Computed values

[PET-OMat-S (machine-learned potential)] TaNbO5 (C2/m, no. 12), at 4 GPa: average volume per atom = 14.0 A^3/atom
[r2SCAN meta-GGA] ZnCdHgSe3 (P3m1, no. 156): average volume per atom = 26.9 A^3/atom
[MACE-MPA-0 (machine-learned potential)] TiCoCu2 (Pmmm, no. 47), +0.75% uniaxial strain along [100]: average volume per atom = 12.8 A^3/atom
[DFT (PBE)] LaGaSc2O6 (R3, no. 146), -2.4% biaxial strain in the (10-10) plane: average volume per atom = 12.0 A^3/atom
[PET-MAD-S 1.6 (machine-learned potential)] Sr4HgCdGe2 (R-3m), at 2 GPa: average volume per atom = 28.5 A^3/atom
[DFT-LDA] MgScGaSnN4 (Pm, no. 6): average volume per atom = 13.0 A^3/atom
[DFT (PBEsol)] Ba2RuTaO6 (P4/mmm): average volume per atom = 13.2 A^3/atom
[PET-OMat-S (machine-learned potential)] RhCo (R-3m, no. 166), at 4 GPa: average volume per atom = 12.3 A^3/atom
[r2SCAN meta-GGA] Ge4Bi3SbTe10 (Pm, no. 6): average volume per atom = 33.3 A^3/atom
[EAM (force field)] Fe6PtCo (P4/mmm), -1.5% biaxial strain in the (110) plane: average volume per atom = 11.4 A^3/atom
[DFT (PBE)] La2AlLuO6 (Pm, no. 6): average volume per atom = 15.2 A^3/atom
[r2SCAN meta-GGA] Na2ZnBr4 (Pnma, no. 62), -0.75% biaxial strain in the (001) plane: average volume per atom = 29.2 A^3/atom; vs experiment: unstrained Na2ZnBr4 (Pnma): volume 29.81 Å³/atom (diffraction)
[r2SCAN meta-GGA] fluorite-type LuH2: average volume per atom = 10.4 A^3/atom; vs experiment: volume 10.62 Å³/atom (diffraction)
[DFT (PBEsol)] CSi11 (Pmm2, no. 25): average volume per atom = 18.1 A^3/atom
[PBE+D3(BJ)] NbBiI (P3m1, no. 156): average volume per atom = 26.7 A^3/atom
[DFT (PBE)] LaCeBr6 (P-6, no. 174), +1.5% uniaxial strain along [0001]: average volume per atom = 32.0 A^3/atom
[MACE-MPA-0 (machine-learned potential)] Li2ClI (R-3m): average volume per atom = 22.5 A^3/atom
[DFT (PBE)] La2Cu2In (P4/mbm, no. 127): average volume per atom = 24.6 A^3/atom; vs experiment: volume 24.39 Å³/atom (diffraction)
[PET-MAD-S 1.6 (machine-learned potential)] LuGaAl2S6 (R3): average volume per atom = 19.1 A^3/atom
[MACE-MPA-0 (machine-learned potential)] LaInO3 (R-3c): average volume per atom = 14.4 A^3/atom; vs experiment: LaInO3 (Pnma): volume 13.97 Å³/atom (295 K, diffraction)
[DFT (PBEsol)] CdGa2S4 (Fd-3m): average volume per atom = 19.9 A^3/atom; vs experiment: CdGa2S4 (I-4): volume 22.37 Å³/atom (diffraction)
[PET-MAD-S 1.6 (machine-learned potential)] GeSi2N4 (P2_1/m, no. 11), -1.6% biaxial strain in the (001) plane: average volume per atom = 10.8 A^3/atom
[optB88-vdW] PtHgSeTe (P4/mmm, no. 123): average volume per atom = 23.6 A^3/atom
[SevenNet-l3i5 (machine-learned potential)] K5AgS3 (P-62m, no. 189): average volume per atom = 34.3 A^3/atom